MgCdCu2O4 in Cmmm by r²SCAN -> formation energy from the elements -1.32 eV per atom
TaSn2SSe5 in P3m1, -2.25% biaxial strain in the (0001) plane by rev-vdW-DF2 -> mean atomic volume 23.5 Å^3/atom
RbAu2PSe4 in I222, +0.75% biaxial strain in the (001) plane by r2SCAN+SOC -> effective mass of electrons 0.75 m₀
MnFeSi2 in P4/mmm by OFR2 -> average DOS within approximately ±0.2 eV of the Fermi level 0.777 states/eV per atom, ⟨vF⟩ 3.270 10⁵ m/s
LiAg2TaSe4 in P-42m by AM05 (remark: without LO-TO splitting) -> highest Γ-point phonon frequency 401 cm^-1
Ti5WMn4 in P4/mmm, at 4 GPa by GGA-PBEsol -> calculated bandgap energy 0.00 eV
LaNiRuSn2 in P4/nmm by PET-OMat-S (machine-learned potential) (remark: without LO-TO splitting) -> highest Γ-point phonon frequency 222 cm^-1
PdNiGe2 in P21/m, at 6 GPa by r²SCAN -> mean atomic volume 14.2 Å^3/atom
rock-salt ScN by HSE12 -> calculated direct gap Eg,dir 2.369 eV; vs experiment: smallest direct gap 2.1 eV (rock-salt)
ordered Ta0.5Nb0.5Se4 in P422 by LDA (remark: doubtful: it includes the strain energy of another functional's geometry) -> formation energy from the elements -0.56 eV per atom
CaPd4In2Sn in R-3m by GGA-PBEsol -> mean atomic volume 18.0 Å^3/atom
CdSnO3 in R-3c, -1% biaxial strain in the (0001) plane by GGA-PBEsol -> strong-absorption onset (α = 10 μm⁻¹) 2.907 eV, spectral reflectance at 589 nm 17.47 %, optical constant n at 589 nm 2.406, k at 589 nm 0.245, optical constant n at 193 nm 2.062, k at 193 nm 0.922
Al3S4 in C2/m by GGA-PBEsol -> formation energy from the elements -0.97 eV per atom
BaCu2InS4 in I-42m by SevenNet-0 (machine-learned potential) -> mean atomic volume 23.1 Å^3/atom
Mn2CoSi3 in Cmmm by OFR2 -> average DOS within approximately ±0.4 eV of the Fermi level 0.458 states/eV per atom, maximum local spin moment 1.952 Bohr magnetons
Sr2CuO3 in Immm, +3% biaxial strain in the (100) plane by LDA+U -> average DOS within approximately ±0.2 eV of the Fermi level 0.127 states/eV per atom
15R-ZnS, -1.5% uniaxial strain along [0001] by HSE -> effective mass of electrons 0.20 m₀; vs experiment: unstrained ZnS (phase not stated): electron mass 0.28 m_e (300 K)
CrFeIr2 in Pmmm by GGA-PBEsol -> mean atomic volume 12.7 Å^3/atom
RuPt2AgAu4 in R-3m by GGA-PBEsol -> average DOS within approximately ±0.2 eV of the Fermi level 0.711 states/eV per atom, electron spin polarization in an energy window around EF -28.65 %, maximum local spin moment 1.387 Bohr magnetons
C6H2Cl2O4 in P21/c by HSE06+D3(BJ) -> calculated bandgap energy 1.87 eV
Ag2FeSnS4 in Fmm2 by PET-OMat-S (machine-learned potential) -> mean atomic volume 23.1 Å^3/atom; vs experiment: Ag2FeSnS4 (I-42m): volume 22.57 Å³/atom (diffraction)
Ba4Ta2O9 in P63/m, +2.4% uniaxial strain along [1-100] by TASK -> calculated direct gap Eg,dir 5.434 eV
MoInO4 in Cmmm by PBEsol+DMFT -> largest lasting magnetic moment of any d shell in the paramagnetic regime 0.927 Bohr magnetons, largest instantaneous d-shell magnetic moment 1.650 Bohr magnetons
Li3MgIr4Zn4 in Cm by GGA-PBEsol -> mean atomic volume 13.5 Å^3/atom